First-principles data

When Ag2Al2STe3 (space group C2) is calculated with DFT (PBEsol), the electron band mass is 0.13 m₀.
When In2GaAlP4 (space group No. 156) (at 6 GPa) is calculated with optB88-vdW, the mean atomic volume is 22 Å^3/atom.
When Cs2Li4Br5Cl (space group I-42m) is calculated with DFT-LDA, the ΔHf is -1.9 eV atom⁻¹.
When NaIrTe2 (space group No. 194) is calculated with MACE-MPA-0+D3(BJ) (machine-learned potential), the elastic stiffness coefficient c44 is 11.37 GPa and the Poisson's ratio from the Hill-averaged bulk and shear moduli is 0.314.
When HfZrSn2Se8 (space group No. 2) is calculated with PET-OMat-S (machine-learned potential) (remark: doubtful: it includes the strain energy of another functional's geometry), the formation energy referenced to the C2/m phases of ZrSnSe4 and HfSnSe4 is -0.009 meV/atom.
We ran HSE12s on NbMnRuIr (space group F-43m) (+1% biaxial strain in the (111) plane, other dimensions held) and found that its net spin moment is 1.2 μ_B/atom.
We ran DFT-LDA on MgMn2Se2Te (space group No. 44) (constrained to the MgZn2Se2Te lattice) and found that its net spin moment is 1.7 μ_B/atom.
We ran mBJ on MgCd2ZnTe4 (space group No. 111) and found that its computed Eg (direct) is 2.200 eV.
We ran HISS on Hg6SSe5 (space group No. 156) (constrained to the Cd6SSe5 lattice) and found that its computed band gap is 0.3 eV.
We ran DFT (PBEsol) on ordered BeS0.2Te0.8 (space group No. 160) (+2% isotropic strain within the (10-10) plane) and found that its mean atomic volume is 21 Å^3/atom.
We ran PET-OMat-S (machine-learned potential) on Hf2ZrAl6 (space group No. 191) (remark: without LO-TO splitting) and found that its highest phonon wavenumber at q = 0 (without LO–TO splitting) is 414 1/cm.
We ran HSE06 hybrid DFT on ordered In0.2Al0.8N (space group No. 82) and found that its computed band gap is 4.1 eV. Experimentally, In0.2Al0.8N (alloy, P63mc) has a band gap of 4.44 eV (film, in the basal plane, 300 K, spectroscopic ellipsometry).
When Hf2RuCu (space group No. 225) is calculated with PET-OMat-S (machine-learned potential), the mean atomic volume is 17 Å^3/atom.
We ran WC on Mg3SSe2 (space group P3m1) and found that its electron band mass is 0.21 m₀.
When Ti2LiAl3 (space group No. 65) (constrained to the Ti2ZnAl3 lattice) is calculated with DFT (PBEsol), the electronic density of states near the Fermi level (within about 0.2 eV) is 0.544 states/eV per atom, the free-carrier plasma energy averaged over all directions is 3.329 eV and the ⟨ρλ⟩ (orientational average) is 16.62 10⁻¹⁶ Ω m².
We ran CAM-B3LYP on CaVZnF6 (space group No. 149) (+3.6% isotropic strain within the (0001) plane) and found that its maximum site-projected spin moment is 2.466 μ_B, its energy difference ΔE with respect to the unstrained lattice is 11.11 meV/atom and its mean in-plane stress σ∥ (positive = tensile) is 3.763 GPa.
When Sr2CdI6 (space group P-31m) is calculated with HSE06+D3, the ρ is 4.376 g/cm³, the mean NN distance is 3.092 Å, the cell length a is 7.998 Å, the lattice parameter c is 7.186 Å and the average distance between Sr and its 6 nearest neighbours is 3.280 Å.
We ran r2SCAN meta-GGA on TiAg2 (space group No. 63) (remark: not the ground state) and found that its net spin moment is 0.2 μ_B/atom.
When CoNiAgIr (space group No. 25) (+1% axial strain along [010] at fixed cross-section) is calculated with SevenNet-l3i5 (machine-learned potential), the energy difference ΔE with respect to the unstrained lattice is 1.276 meV/atom and the σ_uniaxial (tensile > 0) is 2.965 GPa.
When SrCdZnSi2 (space group No. 119) is calculated with r2SCAN meta-GGA, the ΔHf is -0.3 eV atom⁻¹.
We ran HSEsol on LaAg4 (space group No. 139) and found that its electronic density of states near the Fermi level (within about 0.4 eV) is 0.377 states/eV per atom and its frequency of the highest optical mode at Γ in the computed cell is 199.6 1/cm.
We ran BEEF-vdW on Sc2TiN3 (space group No. 71) and found that its mean atomic volume is 11 Å^3/atom.
When TiIr5P (space group No. 123) (constrained to the TiPt5P lattice) is calculated with r2SCAN meta-GGA, the lowest optical phonon frequency at Γ (imaginary shown as negative) is 79.79 1/cm.
We ran DFT (PBEsol) on lanthanum fluoroselenide (LaSeF) (space group No. 166) and found that its K0 is 60 GPa.